Simulation summary

With HSE03, we obtain for GeSi2N4 in No. 160 a theoretical band-gap energy of 3.57 eV.
With BLYP, we obtain for KRbInAgCl6 in No. 216 a theoretical direct band gap of 0.964 eV.
With PBE, we obtain for AgAl in No. 59 ((010) in-plane biaxial strain of -1.2%) (remark: doubtful) a strain energy of 1.961 meV per atom.
Calculations on B4 ZnO with LDA yield an atomic volume of 11.4 Å³/atom. In experiments on it, the volume is 11.90 Å³/atom (298 K, diffraction).
Calculations on BiVO4 in Cmmm with MACE-MPA-0 (machine-learned potential) (remark: doubtful: it relaxed to a cell whose proportions differ from the given one's by over 8%; without LO-TO splitting) yield an ω_max(Γ) of 534 cm⁻¹. In experiments on BiVO4 (C2/c), the highest zone-centre phonon is 831 cm⁻¹ (295 K, Raman scattering).
Calculations on 4H-SiC in P63mc (+1.2% biaxial strain in the (0001) plane) with PBE (remark: without LO-TO splitting) yield an ω_max(Γ) of 883 cm⁻¹. In the lab, unstrained SiC (3-layer polytype, F-43m) shows a highest zone-centre phonon of 795 cm⁻¹ (Raman).
With PET-MAD-S 1.6+D3(BJ) (machine-learned potential), we obtain for WSSe in P-6m2 (-0.8% biaxial strain in the (0001) plane) an atomic volume of 19.1 Å³/atom.
With rSCAN, we obtain for Fe3AuAlB7 in No. 6 a mean density of states in a window of roughly ±0.4 eV centred on EF of 0.296 states/eV per atom, a near-EF spin polarization of -2.85 % and a highest spin magnetic moment among all atomic sites of 0.550 μB.
Calculations on R-Nb2O5 with HSE06@PBE yield a theoretical direct band gap of 4.865 eV. In experiments on Nb2O5 (orthorhombic, Pbam), the band gap is 3.5 eV.
Calculations on Y3In2N5 in R-3m with PBE yield a directionally averaged hole effective mass (harmonic mean) of 0.440 m₀.
Calculations on hexagonal-diamond Ge (shear strain of +2.4% between the [11-20] and [0001] directions) with PBEsol yield a strain energy of 1.506 meV per atom and a shear stress component of 0.873 GPa.
Calculations on ScGa3O6 in No. 8 with PBEsol yield a formation energy from the elements of -2.37 eV per atom.
With PET-OMAD-S (machine-learned potential), we obtain for hcp Li (remark: without LO-TO splitting) an ω_max(Γ) of 326 cm⁻¹.
With PBEsol, we obtain for RhPt in No. 166 an atomic volume of 14.3 Å³/atom.
Calculations on SnO2 in No. 152 (at a pressure of 5 GPa) with PW91 yield an atomic volume of 14.3 Å³/atom. Experiment gives SnO2 (P42/mnm) at ambient pressure a volume of 11.92 Å³/atom (diffraction).
With rigid-ion Morse (force field), we obtain for tetragonal BaTiO3 (at a pressure of 2.5 GPa) (remark: doubtful) a lowest ω_opt(Γ) (< 0 if imaginary) of 196.4 cm⁻¹.
With PBE, we obtain for L12 Pt3Sn ((110) in-plane biaxial strain of -2.25%) a mean density of states in a window of roughly ±0.2 eV centred on EF of 0.300 states/eV per atom, an average band velocity magnitude at EF of 3.189 10⁵ m/s, a strain energy of 13.39 meV per atom and an average of the two in-plane principal stresses (tension taken as positive) of -5.449 GPa.
Calculations on GeSi4C5 in No. 156 (at the lattice parameters of HfSi4C5) with PBEsol yield a theoretical direct band gap of 2.871 eV.
Calculations on SnSe2 in No. 122 with HSE06@PBE yield a theoretical direct band gap of 2.075 eV. Experimentally, SnSe2 (CdI2 type, P-3m1) has a smallest direct gap of 1.62 eV (single crystal, 300 K, forbidden direct transitions, optical absorption edge).
With PBEsol, we obtain for CuInPI in I212121 (-1.5% biaxial strain in the (100) plane) an a-axis length of 5.857 angstrom, a b-axis lattice constant of 5.920 angstrom, a unit cell dimension c of 12.00 angstrom, a calculated density of 5.366 g/cc, an average nearest-neighbor distance of 2.410 angstrom and a minimum first-shell distance around I of 2.697 angstrom.
With PBEsol, we obtain for RbYS2 in No. 166 an elastic constant C33 of 83.48 GPa, an elastic constant C44 of 28.23 GPa, an isotropic Poisson ratio (VRH) of 0.244, a polycrystalline longitudinal sound velocity of 4.761 km/s, an aggregate shear-wave velocity VS of 2.772 km/s and a θD from the mean sound velocity of 307.4 K.
With r2SCAN, we obtain for CaBe3O4 in No. 190 an atomic volume of 9.7 Å³/atom.
Calculations on Cs4GaVAs4 in I222 with LDA yield a mean density of states in a window of roughly ±0.2 eV centred on EF of 0.247 states/eV per atom, a highest spin magnetic moment among all atomic sites of 0.108 μB and a near-EF spin polarization of 28.56 %.
With PET-OMat-S (machine-learned potential), we obtain for Fe2MnPd2Ni3 in Pmm2 (remark: not the ground state) a GH of 67.18 GPa and a VRH Young's modulus of 176.7 GPa.
Calculations on ScAlN2 in P-6m2 (on the lattice of InAlN2) with LDA yield an average nearest-neighbor distance of 2.034 angstrom and an avg. NN distance at the Sc site (5 neighbors) of 2.132 angstrom.
Calculations on anatase TiO2 (uniaxially strained by +1% along [110]) with GW (G0W0@PBEsol) yield a theoretical band-gap energy of 3.57 eV. In experiments on unstrained TiO2 (anatase, I41/amd), the band gap is 3.3 eV.
With PBE, we obtain for GaAlO3 in No. 31 an electron band mass of 0.38 m₀.
Calculations on Ta5TiC6 in No. 12 with r2SCAN yield a formation energy from the elements of -0.81 eV per atom.
With LDA, we obtain for stannite Cu2FeSnS4 (uniaxially strained by +4.5% along [110]) an atomic volume of 18.9 Å³/atom. As measured, unstrained Cu2FeSnS4 (I-42m) has a volume of 19.91 Å³/atom (diffraction).
Calculations on MgZn2O3 in No. 12 (uniaxially strained by +0.8% along [100]) with rigid-ion Morse (force field) yield a strain energy of 0.513 meV per atom and an axial stress under uniaxial loading (tensile positive) of 2.233 GPa.
Calculations on TlYTe2 in I4/mcm with PET-OMAD-S (machine-learned potential) yield a formation energy from the elements of -0.83 eV per atom.
Calculations on BaCaTi2O6 in No. 99 with MACE-MPA-0 (machine-learned potential) (remark: without LO-TO splitting) yield an ω_max(Γ) of 741 cm⁻¹.